First-principles data

Compound  Space group  Method  Remark  Result  observed
monoclinic potassium samarium palladium oxide KSmPdO3  C2/m  DFT (PBE)  -  volume per atom 15.8 Å3/atom  volume = 15.23 Å³/atom (294 K, diffraction)
cubic silver iron oxide AgFe5O8  F-43m  r2SCAN+U  the magnetic order is undecided  max. atomic moment 3.93 μ_B; magnetization 1.10 T; energy advantage of parallel spin alignment over the best alternative arrangement -106 meV per magnetic atom  -